Within DFT (PBEsol), BiFeO3 (space group R3m) (at 12 GPa) (remark: doubtful) is found to have a largest atomic spin magnetic moment of 2.210 Bohr magnetons. Experiment gives BiFeO3 (R3c) an ordered moment of 3.9 μB (for Fe, give or take 0.2, including the spin that spreads onto neighbouring oxygen, at 5 K, by inelastic neutron scattering, on a single crystal). tetragonal NaCoFeF₆ (space group P4₂nm, no. 102) was studied in r2SCAN meta-GGA, where its largest atomic spin magnetic moment equals 4.270 Bohr magnetons. Within PBE+U, orthorhombic K₂CoMnF₇ (space group Imma, no. 74) is found to have a largest atomic spin magnetic moment of 4.570 Bohr magnetons. A sheet of CoVS2Br2 (+1.5% biaxial strain in its plane) was studied in DFT-LDA, where its largest atomic spin magnetic moment equals 1.510 Bohr magnetons, its strain energy equals 2.813 meV per atom and its mean in-plane stress (σ_xx + σ_yy)/2 (negative in compression) equals 1.246 N/m. rhombohedral K₄MnZn₃F₁₂ (space group R3̄m, no. 166) was studied in PBE+U, where its largest atomic spin magnetic moment equals 4.670 Bohr magnetons. cubic Cs₂NaNiF₆ (space group Fm3̄m, no. 225) was studied in HSE06 hybrid DFT, where its largest atomic spin magnetic moment equals 1.015 Bohr magnetons. monoclinic CdMnTe₂ (space group Cm, no. 8) was studied in r2SCAN meta-GGA, where its largest atomic spin magnetic moment equals 4.220 Bohr magnetons. Within LDA (VWN), cubic KCrH₃ (space group Pm3̄m, no. 221) is found to have a largest atomic spin magnetic moment of 3.576 Bohr magnetons.